Computed values

Within r2SCAN+D3(BJ), HgMoO4 [C2/c] is found to have a formation energy from the elements of -1.58 eV atom⁻¹. the Pd-Au-In compound Pd₂AuIn [P4/mmm, #123] was studied in rev-vdW-DF2 (remark: without LO-TO splitting), where its highest phonon wavenumber at q = 0 (without LO–TO splitting) equals 180 cm-1. Experiment gives KInSe2 (C2/c) an optical gap of 2.71 eV (at an unstated temperature, from a Tauc plot of absorption, on a film). KInSe2 [P-3m1] was studied in optB88-vdW, where its calculated direct band gap equals 1.171 eV. Within hybrid DFT (HSE06), the Ta-Pt-Al compound TaPtAl [I4mm, #107] is found to have a bulk elastic modulus of 212 GPa. Within r2SCAN+D3(BJ)-ATM, CdBeSSe [Pmn21] is found to have a hole effective mass (harmonic mean over directions) of 0.505 m0. the lanthanum titanium aluminum carbide LaTi₂AlC [P4/mmm, #123] was studied in hybrid DFT (HSE06), where its G_Hill equals 54.06 GPa, its E_Hill equals 138.9 GPa, its elastic tensor component C11 equals 198.0 GPa, its elastic tensor component C12 equals 108.8 GPa, its elastic tensor component C13 equals 31.16 GPa and its elastic tensor component C33 equals 231.1 GPa. Within DFT-PBEsol, the Ca-Ni-Pd-Rh compound Ca₆Ni₃PdRh₂ [Immm, #71] is found to have a polycrystalline longitudinal elastic wave velocity vl of 4.147 km s⁻¹, a vt (polycrystal) of 1.901 km s⁻¹ and a Debye temperature (elastic) of 237.9 K. Within DFT (r2SCAN), the Y-Ir-Al compound YIrAl₂ [Cmcm, #63] is found to have a DOS within ~0.2 eV of EF of 0.580 states/eV per atom. Li2ZrSe3 [C2/m] was studied in DFT-PBEsol, where its formation energy from the elements equals -1.34 eV atom⁻¹. Measurements on CaMoO4 (I41/a) find a volume of 12.99 Å³/atom (298 K, diffraction). calcium molybdate [P2₁/c, #14] was studied in DFT (LDA), where its average volume per atom equals 32.6 Å^3/atom. the barium hafnium zirconium oxide Ba₂HfZrO₆ [Fm-3m, #225] (biaxial ε∥ = -3%, (001) plane) was studied in RS-DDH, where its calculated bandgap energy equals 5.26 eV. the Co-Ni compound CoNi₅ [P-6m2, #187] was studied in AM05+SOC, where its calculated bandgap energy equals 0.00 eV. Within DFT (LDA), the cesium lanthanum bismuth sulfide Cs₂LaBiS₄ [P2/m, #10] is found to have a hole effective mass (harmonic mean over directions) of 0.504 m0. ScMnFe2Co2 [Imm2] was studied in LDA+SOC, where its DOS within ~0.4 eV of EF equals 1.077 states/eV per atom, its largest atomic spin magnetic moment equals 3.370 μ_B and its largest absolute orbital contribution to an atom's magnetic moment equals 0.068 μ_B. ordered GaSe₀.₂₅S₀.₇₅ [Cm, #8] was studied in HSE06+D3(BJ), where its calculated bandgap energy equals 2.15 eV. Within MACE-MPA-0+D3(BJ) (machine-learned potential), ordered In₀.₈Al₀.₂P [I-4m2, #119] is found to have an elastic tensor component C44 of 44.59 GPa, a ν (Hill average) of 0.320, a HV (empirical estimate) of 4.848 GPa, a polycrystalline longitudinal elastic wave velocity vl of 5.304 km s⁻¹, a vt (polycrystal) of 2.727 km s⁻¹ and a Debye temperature (elastic) of 312.4 K. the strontium iron iridium selenide SrFeIrSe₆ [P312, #149] was studied in hybrid DFT (HSE06) (remark: doubtful), where its min. optical phonon freq. at Γ (imag. as negative) equals -28.99 cm-1. Within PET-OMat-S (machine-learned potential), the sodium magnesium aluminum sulfide NaMg₂AlS₄ [I-42m, #121] (biaxial ε∥ = +2.4%, (100) plane) is found to have a strain energy of 4.570 meV/atom and an average in-plane normal stress (+ tensile, − compressive) of 1.291 GPa. Within TM, In3Al2As4Sb [R3m] is found to have a calculated bandgap energy of 0.00 eV. Within N12, FrRbK2OI2 [I4mm] is found to have a G_Hill of 3.73 GPa, an E_Hill of 9.85 GPa, an elastic tensor component C11 of 22.99 GPa, an elastic tensor component C12 of 9.54 GPa and an elastic tensor component C13 of 3.29 GPa. Within DFT-PBEsol, the cesium gold selenide CsAuSe₃ [C2/c, #15] is found to have a calculated direct band gap of 1.032 eV. In the lab, MoN (P63mc) shows a volume of 10.01 Å³/atom (diffraction). WC-type molybdenum mononitride was studied in PET-MAD-S 1.6 (machine-learned potential), where its average volume per atom equals 10.1 Å^3/atom. Within DFT (LDA), the calcium ruthenium platinum silicide CaRuPtSi₂ [I-4m2, #119] is found to have an average volume per atom of 16.3 Å^3/atom. Within MACE-MPA-0 (machine-learned potential), Ir7Rh2 [P-31m] (remark: without LO-TO splitting) is found to have a highest phonon wavenumber at q = 0 (without LO–TO splitting) of 202 cm-1. Within r2SCAN+D3(BJ), ScBi₂AsSe₄Te₂ [Cm, #8] (remark: doubtful) is found to have a hole effective mass (harmonic mean over directions) of 0.579 m0. the Mg-Mo-Ir compound MgMoIr₂ [P4/mmm, #123] was studied in TM, where its average volume per atom equals 14.8 Å^3/atom. the niobium tungsten titanium carbide NbWTiC₃ [Amm2, #38] was studied in HISS, where its DOS within ~0.2 eV of EF equals 0.357 states/eV per atom. the iridium indium oxide IrInO₄ [I4₁md, #109] was studied in SevenNet-l3i5 (machine-learned potential), where its average volume per atom equals 12.2 Å^3/atom. the zinc bromide ZnBr₃ [C2, #5] was studied in DFT (r2SCAN), where its formation energy from the elements equals -0.91 eV atom⁻¹. Experiment gives CuAl2 (I4/mcm) a volume of 14.96 Å³/atom (diffraction). CuAl2 [P2/m] was studied in EAM (force field), where its average volume per atom equals 15.2 Å^3/atom. SrMg2Ti2O7 [Imm2] was studied in DD-RSH-CAM, where its calculated direct band gap equals 6.063 eV. Within DFT (r2SCAN), the cadmium scandium sulfide CdSc₂S₄ [P-42m, #111] is found to have an average volume per atom of 26.5 Å^3/atom.